Simulation summary

At the TPSS level, Pb3ZnTe4 in R-3m (on the lattice of Pb3CdTe4) shows a theoretical smallest direct gap of 0.640 eV.

According to HSE06, WMn3O8 in P2 (remark: not the ground state) has a net magnetic moment of 0.92 μB/atom.

At the PBEsol level, In2Lu6N in Fm-3m (lattice fixed to that of Sc6In2N) shows a Poisson's ratio (Hill average) of 0.265, a longitudinal speed of sound in a polycrystal of 4.153 km/s, a transverse speed of sound in a polycrystal of 2.350 km/s and an elastic Debye temperature of 288.4 K.

At the PBEsol level, ULa6O12 in R-3 (+1.5% equibiaxial strain in (0001)) (remark: without LO-TO splitting) shows a highest zone-center phonon frequency of 676 cm-1.

At the EV93 level, Ag3MnSe4 in I-42m (antiferromagnetic order between adjacent (110) planes) shows a largest spin moment on one atom of 2.334 μB.

According to PBEsol+SOC, Ni4Pd3Pt in I4/mmm (-3% equibiaxial strain in (001)) has a theoretical band gap of 0.00 eV.

At the PBEsol level, CsVAs2O7 in C2 (+4.5% biaxial strain in the (010) plane, other dimensions held) (remark: doubtful: the gap is so narrow that the bands may be crossed or inverted) shows a theoretical band gap of 0.11 eV.

Experimentally, FeCo2Ga (Fm-3m) has a volume of 11.80 Å³/atom (diffraction). At the r2SCAN level, FeCo2Ga in P4/mmm shows a volume of 11.5 Å³/atom.

In experiments on InGaS3 (P61), the band gap is 2.73 eV (imaging spectroscopic ellipsometry). At the HSEsol level, InGaS3 in P63/mmc shows a theoretical smallest direct gap of 0.796 eV.

At the HSE06 level, Cd5FeY in P4/mmm (remark: not the ground state) shows a formation energy of -0.06 eV/atom.

According to r2SCAN, Cr2W4NbZrN4 in I4mm (uniaxially strained by +2.4% along [001], zero transverse strain) has a theoretical band gap of 0.00 eV.

According to HSE06, HgCd4S4Te in Cm has a formation energy of -0.61 eV/atom.

According to PBEsol, AlNiRh in Fmmm has a volume of 14.8 Å³/atom.

At the PBEsol level, TiRu6Ge6 in P6/mmm shows a net magnetic moment of 0.09 μB/atom.

At the optB88-vdW level, Rh3Pb2S2 in R-3m (+1.6% biaxial strain in the (0001) plane, other dimensions held) shows a density of states within about 0.2 eV of the Fermi level of 0.559 states/eV per atom, an energy relative to the unstrained cell of 6.939 meV/atom and a mean in-plane stress, positive in tension of 3.006 GPa.

At the HSE06 level, SnCo4Zr8Sb3 in Cm shows a theoretical band gap of 0.00 eV.

According to rMS-RPBEl, CoFeZr2 in P4/mmm has a net magnetic moment of 0.31 μB/atom.

At the HSE06 level, Be4CdTe5 in I-4m2 (remark: doubtful: it includes the strain energy of another functional's geometry) shows a formation energy of -0.47 eV/atom.

According to PBEsol, HfOS in P2_13 (uniaxially strained by +3% along [001], zero transverse strain) has a static dielectric constant of 16.5.

According to DD-RSH-CAM, KHCl2 in P2_1/m has a theoretical band gap of 9.17 eV.

According to PBEsol, SnRh4Sc2Ge in P4/nmm has a bulk modulus of 182 GPa.

According to r2SCAN+rVV10, Zn3Cu4 in Immm (under 5 GPa pressure) has a density of states within about 0.2 eV of the Fermi level of 0.250 states/eV per atom.

According to PBEsol, PtNiW2 in Pmmm has a transverse speed of sound in a polycrystal of 2.457 km/s and an elastic Debye temperature of 339.7 K.

According to PBEsol+DMFT, CoMn2Cr in Fm-3m has a largest lasting moment of a d shell in the paramagnet of 1.629 μB, a largest instantaneous moment of a d shell of 2.538 μB and a mass enhancement of the quasiparticles of 3.003.

According to PET-OMat-S (machine-learned potential), Fe14MnSi in Cmmm (ε_[100] = +0.75%, uniaxial) has a volume of 11.3 Å³/atom.

At the r2SCAN level, MoCr4Al in F-43m shows a formation energy of 0.12 eV/atom.

According to r2SCAN, CoTe5 in Cmmm has a formation energy of 0.08 eV/atom.

At the r2SCAN level, VBaF6 in R-3 (remark: doubtful) shows a hole mass (harmonic mean over directions) of 7.852 m_e.

At the LDA level, BaLaSn2O6 in P4/mmm (remark: doubtful: it includes the strain energy of another functional's geometry) shows a formation energy of -2.58 eV/atom.

According to PBEsol, L12 Ir3Zr has a bulk modulus of 300 GPa.

In the lab, CuSbS2 (Pnma) at ambient pressure shows a band gap of 1.4 eV (powder, diffuse reflectance). According to HSE06, chalcostibite CuSbS2 in Pnma (under 1.5 GPa pressure) has a theoretical band gap of 1.75 eV.

At the TASK level, Al8Ta in I4/mmm (lattice fixed to that of CrAl8) shows a density of states within about 0.2 eV of the Fermi level of 0.478 states/eV per atom.